Calculated properties

compound & space group & system & functional & remark & result & expt. \\
\hline
trigonal Mn1 Ni1 O8 Te2 & P-3m1 & - & mTASK & - & largest spin moment on one atom 3.265 μB & - \\
orthorhombic Cd1 O4 V2 & Cmcm & - & HSE06 hybrid DFT & not the ground state; doubtful: it relaxed to a cell whose proportions differ from the given one's by over 8% & largest spin moment on one atom 1.645 μB & Cd1 O4 V2 (I41/amd): ordered moment = 1.19 μB (powder, for V) \\
trigonal Hf1 S6 Sn1 V1 & P312 & - & sX-LDA & - & largest spin moment on one atom 1.995 μB & - \\
monoclinic Ag1 Br6 K2 Mn1 & C2/m & spins antiparallel between neighbouring (010) planes & r2SCAN meta-GGA & - & largest spin moment on one atom 4.019 μB; energy relative to the ferromagnetic start 86.37 meV per Mn atom & - \\
tetragonal B1 Cr1 O4 & I-4 & - & r2SCAN meta-GGA & - & largest spin moment on one atom 1.053 μB; median energy of the optical transitions 4.593 eV & - \\
MnPb3S2Te2 & R-3m & - & DFT (PBEsol) & - & largest spin moment on one atom 4.324 μB & - \\
tetragonal Co1 Ir9 Ru2 & P4/mmm & (001) biaxial strain, ε = -1.2% & MS1 & doubtful & largest spin moment on one atom 1.668 μB & - \\
orthorhombic Fe1 La2 O4 & Fmmm & - & HSE06 hybrid DFT & - & largest spin moment on one atom 3.596 μB & - \\
rhombohedral Al1 Ni1 O6 Sc2 & R3 & - & HSE12s & - & largest spin moment on one atom 1.413 μB & - \\
rhombohedral Fe3 N8 & R-3m & 120° magnetically ordered state & r2SCAN meta-GGA & - & largest spin moment on one atom 1.071 μB; energy relative to the parallel start 62.60 meV per Fe atom & - \\
tetragonal Cd1 Cr1 O10 Si4 & P4/ncc & with the lattice vectors of MgCrSi4O10 & vdW-DF-cx & - & largest spin moment on one atom 3.596 μB & - \\
hexagonal Pu2O3 & - & ε_[11-20] = +1.2%, uniaxial & SOGGA11 & - & largest spin moment on one atom 4.939 μB & unstrained Pu2O3 (P-3m1): ordered moment = 0.6 μB (powder, for Pu, neutron diffraction below the Neel temperature of 19 K) \\
VSe & P63/mmc & - & HSE06 hybrid DFT & not the ground state & largest spin moment on one atom 2.738 μB & - \\
monoclinic Co1 Nb2 O6 & C2/m & - & PBE0 & - & largest spin moment on one atom 2.699 μB & - \\
rhombohedral Cu1 F6 Li3 & R3 & - & PBEsol+U+D3(BJ) & - & largest spin moment on one atom 1.110 μB & - \\
rhombohedral Ni2 Np1 & R-3m & ε_[0001] = +1.5%, uniaxial & HSE06 hybrid DFT & doubtful: the result may have an error that comes from the set-up or the analysis & largest spin moment on one atom 3.446 μB & - \\
hexagonal Gd1 Li1 Sn1 & P6_3mc & - & PBE+U & - & largest spin moment on one atom 7.000 μB & - \\
CaNi4O8 & R-3m & - & r2SCAN meta-GGA & - & largest spin moment on one atom 1.647 μB & - \\
rhombohedral Ba4 O12 Ru2 Ta1 Zr1 & R-3m & (0001) biaxial strain, ε = -1% & DFT (PBEsol) & - & largest spin moment on one atom 0.868 μB; energy relative to the unstrained cell 1.969 meV/atom; mean in-plane stress, positive in tension -2.268 GPa & - \\
SrRuTeO6 & P312 & -1.5% biaxial strain in the (0001) plane & HSE06 hybrid DFT & - & largest spin moment on one atom 1.324 μB; energy relative to the unstrained cell 6.152 meV/atom; mean in-plane stress, positive in tension -4.708 GPa & - \\
tetragonal Fe1 Sn1 Te4 Tl2 & I-42m & - & DFT (PBEsol) & - & largest spin moment on one atom 3.094 μB & - \\
rhombohedral Mn1 Te1 & R-3m & - & r2SCAN+rVV10 & - & largest spin moment on one atom 4.308 μB & Mn1 Te1 (P63/mmc): ordered moment = 4.35 μB (single crystal, for Mn, single-crystal neutron diffraction at 90 K) \\
cubic Cu4 Fe1 Hf1 & F-43m & - & HSE06 hybrid DFT & - & largest spin moment on one atom 3.036 μB & - \\
rhombohedral Mn3 O6 W1 & R-3 & ε_[11-20] = -1.5%, uniaxial & DFT-LDA & not the ground state & largest spin moment on one atom 4.257 μB & unstrained Mn3 O6 W1 (Ni3TeO6-type, R3): ordered moment = 4.2 μB (for Mn, 5 K, neutron powder diffraction) \\
tetragonal O4 Sn1 V1 & I4_1md & up-up-down-down spin configuration & PBEsol+U & - & largest spin moment on one atom 0.976 μB; energy relative to the parallel start 0.985 meV per V atom & - \\
rhombohedral Ca3 Co2 O6 & R-3c & - & r2SCAN meta-GGA & - & largest spin moment on one atom 2.910 μB & ordered moment = 5.25 μB (trigonal, single crystal, for Co, magnetometry) \\
GdNbO4 & C2/c & +3% biaxial strain in the (001) plane & HSE06 hybrid DFT & - & largest spin moment on one atom 6.946 μB & - \\
rhombohedral Ag1 Ho1 O2 & R-3m & - & HSE06 hybrid DFT & not the ground state & largest spin moment on one atom 3.953 μB & - \\
monoclinic Cr3 Fe2 O12 & P2_1/c & - & r2SCAN+rVV10 & not the ground state & largest spin moment on one atom 3.961 μB & - \\
rhombohedral F6 Fe1 Ni1 & R-3 & - & DFT (PBEsol) & - & largest spin moment on one atom 3.724 μB & - \\
monoclinic F34 Fe7 Sn7 & C2/m & with the lattice vectors of Fe7Pb7F34 & r2SCAN meta-GGA & - & largest spin moment on one atom 4.089 μB & - \\
rhombohedral Mn2 O6 Sn1 Zn1 & R3 & spins antiparallel between neighbouring (0001) planes & r2SCAN meta-GGA & - & largest spin moment on one atom 4.186 μB; energy relative to the ferromagnetic start 22.70 meV per Mn atom & - \\